First-principles data

## MnMgN2 [R-3m]
r2SCAN results
maximum sphere-projected spin moment: 2.56 Bohr magnetons

## Rh2Ba3O9 [R-3c]
r2SCAN results
maximum sphere-projected spin moment: 1.03 Bohr magnetons
energy by which the best altermagnetic configuration is favored over the best non-altermagnetic one: -45 meV per magnetic atom

## Y2Sc6Zr [P6/mmm]
r2SCAN results
maximum sphere-projected spin moment: 0.16 Bohr magnetons

## UNaRb2S4 [P2/m]
r2SCAN+rVV10 results
maximum sphere-projected spin moment: 1.18 Bohr magnetons

## RhPdF6 [R-3]
r2SCAN results
maximum sphere-projected spin moment: 0.73 Bohr magnetons

## IrHfCaO6 [P-31c]
r2SCAN results
maximum sphere-projected spin moment: 1.15 Bohr magnetons

## CrLiSi2O6 pyroxene [C2/c]
r2SCAN+U results
maximum sphere-projected spin moment: 2.40 Bohr magnetons
experimental value: CrLiSi2O6 (monoclinic pyroxene, low-temperature, P21/c): ordered moment = 2.06 μB (powder, for Cr, neutron diffraction)

## Fe2Sb [P4/nmm]
r2SCAN results
maximum sphere-projected spin moment: 2.87 Bohr magnetons

## Bi3FeZr5 [P-62m]
r2SCAN results
maximum sphere-projected spin moment: 2.39 Bohr magnetons
energy by which the best altermagnetic configuration is favored over the best non-altermagnetic one: -42 meV per magnetic atom

## Ca5FeO6 [C2/m]
r2SCAN+U results
maximum sphere-projected spin moment: 3.50 Bohr magnetons

## IrAgCl6 [C2]
r2SCAN+rVV10 results
maximum sphere-projected spin moment: 0.47 Bohr magnetons

## PuTeCl [P2_1/m]
r2SCAN+rVV10 results
maximum sphere-projected spin moment: 4.82 Bohr magnetons

## Ru6V5Ge [P2/m]
r2SCAN results
maximum sphere-projected spin moment: 0.84 Bohr magnetons

## HfCe2K3Se6 [C2/m]
r2SCAN+rVV10 results
maximum sphere-projected spin moment: 1.10 Bohr magnetons

## CoRh2Ga3 [P4/mmm]
r2SCAN results
maximum sphere-projected spin moment: 1.07 Bohr magnetons

## Hf2CoSi2 [P4/mbm]
r2SCAN results
maximum sphere-projected spin moment: 0.77 Bohr magnetons

## SrCu2(BO3)2 [I-42m]
r2SCAN+U results
maximum sphere-projected spin moment: 0.68 Bohr magnetons
splitting between spin-up and spin-down bands averaged over the top 1 eV of filled states: 0.043 eV
average spin splitting within 1 eV above the conduction band minimum: 0.018 eV
energy by which the best altermagnetic configuration is favored over the best non-altermagnetic one: 0.1 meV per magnetic atom

## In3Y4 [R-3]
r2SCAN results
maximum sphere-projected spin moment: 0.54 Bohr magnetons

## AlGdCaO4 [I4mm]
r2SCAN results
maximum sphere-projected spin moment: 6.85 Bohr magnetons

## Na2Mn2SnS6 [C2/m]
r2SCAN results
maximum sphere-projected spin moment: 3.66 Bohr magnetons

## Rh2Mn [Pnma]
r2SCAN results
maximum sphere-projected spin moment: 3.68 Bohr magnetons
energy by which the best altermagnetic configuration is favored over the best non-altermagnetic one: -102 meV per magnetic atom

## Ir2UGe2 [P4/nmm]
r2SCAN results
maximum sphere-projected spin moment: 2.34 Bohr magnetons

## MnCu2O4 [Fdd2]
r2SCAN+U results
maximum sphere-projected spin moment: 3.26 Bohr magnetons
splitting between spin-up and spin-down bands averaged over the top 1 eV of filled states: 0.099 eV
average spin splitting within 1 eV above the conduction band minimum: 0.081 eV
energy by which the best altermagnetic configuration is favored over the best non-altermagnetic one: 3.9 meV per magnetic atom

## AlCoSc3 [C2/m]
r2SCAN results
maximum sphere-projected spin moment: 0.47 Bohr magnetons

## Np2AgLi3S6 [C2/m]
r2SCAN results
maximum sphere-projected spin moment: 2.88 Bohr magnetons

## MnSb2N4H8S4 [C2/c]
r2SCAN+rVV10 results
maximum sphere-projected spin moment: 4.22 Bohr magnetons
splitting between spin-up and spin-down bands averaged over the top 1 eV of filled states: 0.015 eV
average spin splitting within 1 eV above the conduction band minimum: 0.024 eV
energy by which the best altermagnetic configuration is favored over the best non-altermagnetic one: -0.1 meV per magnetic atom

## PdAsO4 [C2/c]
r2SCAN results
maximum sphere-projected spin moment: 0.45 Bohr magnetons
energy by which the best altermagnetic configuration is favored over the best non-altermagnetic one: -2.5 meV per magnetic atom

## IrFe2Zr6 [Immm]
r2SCAN results
maximum sphere-projected spin moment: 1.47 Bohr magnetons

## G-phase Co16Sc6Si7
r2SCAN results
maximum sphere-projected spin moment: 1.23 Bohr magnetons
energy by which the best altermagnetic configuration is favored over the best non-altermagnetic one: -45 meV per magnetic atom

## MgMn2(PO4)2 [P-1]
r2SCAN+U results
maximum sphere-projected spin moment: 4.21 Bohr magnetons

## InTi8Sb2 [C2/m]
r2SCAN results
maximum sphere-projected spin moment: 1.03 Bohr magnetons

## Tc2O3F2 [P-1]
r2SCAN results
maximum sphere-projected spin moment: 1.30 Bohr magnetons